First-principles data

Task: estimate the r2SCAN result for scheelite ZrGeO₄ (+1.5% biaxial strain in the (001) plane).
Answer: volume 11 Å³/atom
In experiments on unstrained ZrGeO4 (I41/a), the volume is 10.41 Å³/atom (diffraction).

Q: What does PBEsol+DMFT give for bcc Nb?
A: The largest lasting moment of a d shell in the paramagnet is 0.146 μB, the largest instantaneous moment of a d shell is 1.745 μB and the mass enhancement of the quasiparticles is 1.124.

Task: estimate the PBEsol+D3(BJ) result for ordered Mg₀.₅Zn₀.₅S₀.₇₅Te₀.₂₅ (R3m).
Answer: computed smallest direct gap 0.218 eV

Q: What does r2SCAN give for PbCdSe₂ (Pmc2₁)?
A: The lowest optical phonon at the zone centre (negative if imaginary) is 13.96 cm⁻¹.

Task: estimate the PBEsol result for MgScZr (I4mm) (remark: without LO-TO splitting).
Answer: highest zone-center phonon 237 cm-1

Task: estimate the r²SCAN+rVV10 result for ZnPbO3 (R-3).
Answer: computed band gap 0.3 eV

Task: estimate the PBEsol result for ScPtAg (I4mm).
Answer: density of states within about 0.2 eV of the Fermi level 0.515 states/eV per atom, mean Fermi velocity 4.627 10⁵ m/s, shear modulus (Hill average) 39.44 GPa, Young's modulus (Hill average) 107.7 GPa, elastic constant C11 155.9 GPa and elastic constant C12 140.6 GPa

Task: estimate the PBEsol result for Sn₃AsO₄F₃ (R3).
Answer: electron effective mass 0.99 m_e

Task: estimate the r2SCAN result for La2NiAg (R3m).
Answer: volume 28 Å³/atom

Q: What does PBEsol give for ordered Rb₁.₅Na₁.₅As (R3̄m)?
A: The volume is 36 Å³/atom.

Q: What does PET-OMAD-S (machine-learned potential) give for AuIn2Pd2Sb (R-3m)?
A: The elastic constant C44 is 21.91 GPa, the Poisson's ratio (Hill average) is 0.395, the longitudinal speed of sound in a polycrystal is 3.560 km/s, the transverse speed of sound in a polycrystal is 1.483 km/s and the elastic Debye temperature is 184.1 K.

Task: estimate the PBEsol result for InB₂P₂Sb (P3m1).
Answer: lowest optical phonon at the zone centre (negative if imaginary) 58.07 cm⁻¹

Q: What does r2SCAN give for ordered Ga₀.₅Al₀.₅BN₂ (Amm2) (-0.8% biaxial strain in the (001) plane)?
A: The longest distance from Al to its first shell of neighbours is 1.845 Å and the strain normal to the (001) plane is 0.526 %.

Q: What does optB86b-vdW+U give for SrIrGe₂ (R3̄m)?
A: The density of states within about 0.2 eV of the Fermi level is 0.592 states/eV per atom and the mean Fermi velocity is 4.142 10⁵ m/s.

Q: What does PBEsol give for Ti₃TaRu₄ (P4/mmm)?
A: The density of states within about 0.2 eV of the Fermi level is 0.453 states/eV per atom.

Task: estimate the HSE06+D3(BJ) result for SnZr₂S₃Se₃ (P3m1).
Answer: computed band gap 1.0 eV

Task: estimate the r2SCAN result for K₂SnSeTe (P2₁/m).
Answer: hole mass (harmonic mean over directions) 0.453 m_e and highest zone-centre vibration of the computed cell 221.0 cm⁻¹

Task: estimate the TM result for ordered MgS₀.₄Se₀.₄Te₀.₂ (R3m).
Answer: electron effective mass 0.24 m_e

Q: What does r2SCAN give for ZrNi2In (Fm-3m) (on the lattice of TiNi2In)?
A: The lowest optical phonon at the zone centre (negative if imaginary) is 131.1 cm⁻¹.

Q: What does PET-OMat-S (machine-learned potential) give for ordered EuCo₂As₀.₅P₁.₅ (Amm2) (remark: doubtful: it relaxed to a cell whose proportions differ from the given one's by over 8%)?
A: The volume is 16 Å³/atom.

Task: estimate the r²SCAN+D3(BJ) result for C₃BrN (P2₁/m) (at 3 GPa).
Answer: volume 16 Å³/atom

Q: What does r2SCAN give for WN (Cm)?
A: The density of states within about 0.2 eV of the Fermi level is 0.113 states/eV per atom, the Drude plasma energy (mean over directions) is 2.346 eV and the resistivity times mean free path, ρλ (mean over directions) is 43.35 10⁻¹⁶ Ω m².

Task: estimate the PBEsol result for RbVBr₃ (P6₃/mmc) (remark: not the ground state).
Answer: largest spin moment on one atom 2.608 μB
When RbVBr3 (P63/mmc) is measured, the ordered moment is 1.5 μB (hexagonal, for V, extrapolated to 0 K).

Task: estimate the r2SCAN result for ordered In₀.₂₅Ga₀.₇₅P (P3m1).
Answer: lattice constant a 3.919 Å, lattice constant c 12.98 Å, density 4.307 g/cm³ and mean distance to the nearest neighbour 2.384 Å